First-principles data

Within PBEsol, neutral V_Ni in HNiOF (space group R3m, No. 160) (periodic cell with 28 atoms) is found to have a M_tot per cell of 10 μ_B and a maximum local spin moment of 1.379 μ_B. AuRbK₂Br₂ (space group Imm2, No. 44) was studied in HSE06, where its VRH shear modulus G equals 6.59 GPa, its modulus of elasticity (Hill average) equals 16.75 GPa, its mixing enthalpy with respect to Immm Rb₃AuBr₂ and Immm K₃AuBr₂ equals 3.316 meV per atom, its Poisson's ratio (Voigt–Reuss–Hill average) equals 0.271, its polycrystalline P-wave velocity equals 2.409 km/s and its S-wave velocity of the polycrystalline material equals 1.351 km/s. Within r2SCAN, Sr2In2O5 (space group C2/m) is found to have a theoretical E_gap of 2.22 eV. MoAs2 (space group C2/m) was studied in PET-OMat-S (machine-learned potential), where its average volume per atom equals 17.2 Å^3/atom. Experimentally, MoAs2 (C2) has a volume of 16.77 Å³/atom (diffraction). Within SOGGA, Mn substituting for Fe in Mg2FeTaO6 (space group R3) (1 in 4) (remark: not the ground state) is found to have a theoretical largest E_g near the Fermi energy of 0.644 eV and a theoretical highest occupied to lowest unoccupied eigenvalue gap of 0.000 eV. Within r²SCAN+rVV10, As_S (site 3 of 3) in PtTiS₃Te (space group P3m1, No. 156) (16.7% As-doped) is found to have a mean density of states in a window of roughly ±0.4 eV centred on E_F of 0.464 states/eV per atom. NiRh₄ (space group Immm, No. 71) was studied in LDA (remark: doubtful: it includes the strain energy of another functional's geometry), where its heat of formation equals 0.03 eV atom⁻¹. A thin (111)-oriented layer of Ga₆FeY₂ (≈15-Å-thick layer with the outermost Ga substituted by In, indices in the ordered crystal's lattice basis) was studied in r2SCAN, where its electron work function equals 4.29 eV. The (11-20) surface of BaHfAs2 (space group R-3m) (8.0 Å film) was studied in HISS+SOC, where its theoretical E_gap equals 0.95 eV. Within PBEsol, Sc₂PBi (space group P6₃/mmc, No. 194) (remark: without LO-TO splitting) is found to have a top zone-centre optical mode of 337 cm-1. Within HSE06, HgCsFCl₂(010) (space group P2₁/m, No. 11) (4.5 Å thick) (remark: doubtful: the cells may differ in a second way, such as a distortion that only some of them made, so their differences needn't come from the stated change) is found to have a conduction band minimum below the vacuum level of 2.46 eV. A sheet of Hf3TiS2Se6 (space group C2/m) (2 layers) was studied in r2SCAN, where its conduction band minimum below the vacuum level equals 5.39 eV. Within r²SCAN+rVV10, Al₂CuCoRu₂(101) (space group P4/mmm, No. 123) (8.3 Å thick) is found to have an electron work function of 4.29 eV. Zn_Mn (next to 1 Fe, 8 Ni and 3 Pt) in Ni₆Pt₂FeMn₃ (space group Pmm2, No. 25) (1 out of 6) was studied in PBEsol, where its mean density of states in a window of roughly ±0.4 eV centred on E_F equals 1.056 states/eV per atom, its spin polarisation of the electronic states near the Fermi level equals 11.29 %, its M_tot per cell equals 28.11 μ_B and its maximum local spin moment equals 3.261 μ_B. Ga₄Ag₂PdBa (space group R-3m, No. 166) was studied in MACE-MPA-0 (machine-learned potential), where its incompressibility equals 51 GPa. Neutral V_Nb in InNb₄Te₄Se₄ (space group F-43m, No. 216) (periodic cell with 52 atoms) was studied in MS1 (remark: doubtful: the cells may differ in a second way, such as a distortion that only some of them made, so their differences needn't come from the stated change), where its mean density of states in a window of roughly ±0.4 eV centred on E_F equals 0.489 states/eV per atom. Pb_Ti (site 4 of 4) in NbTi₄HfN₆ (space group Pm, No. 6) (1 out of 8) was studied in HSE06, where its mean density of states in a window of roughly ±0.4 eV centred on E_F equals 0.249 states/eV per atom. Within MS1, Al_B in MnB₂ (space group P6/mmm, No. 191) (1 out of 16) (remark: doubtful: it includes the strain energy of another functional's geometry) is found to have a substitutional energy of 3.99 eV. Sc₅RbTe₈ (space group C2/m, No. 12) was studied in PET-OMat-S (machine-learned potential), where its heat of formation equals -1.26 eV atom⁻¹. A neutral I vacancy in CsICl6 (space group R-3m) (32-atom cell, from the pure elements) was studied in r2SCAN (remark: doubtful: the cell's symmetry or starting geometry may have kept it from a lower structure), where its formation energy equals 5.22 eV. Within LDA, Cd₃SbBr₃ (space group Pm-3m, No. 221) is found to have a mean density of states in a window of roughly ±0.4 eV centred on E_F of 0.214 states/eV per atom. Within vdW-DF-cx, Al₄Cu₃Ru (space group P4/mmm, No. 123) is found to have a mean density of states in a window of roughly ±0.4 eV centred on E_F of 0.343 states/eV per atom. Ru_Zr in Zr₂Al₄C₅ (space group R-3m, No. 166) (1 out of 8) was studied in r2SCAN, where its substitutional energy equals 4.18 eV. Neutral Hᵢ in Al₂PAs (space group P1, No. 1) (periodic cell with 32 atoms) was studied in HSE06, where its theoretical largest E_g near the Fermi energy equals 1.081 eV, its theoretical highest occupied to lowest unoccupied eigenvalue gap equals 0.309 eV and its maximum local spin moment equals 0.218 μ_B.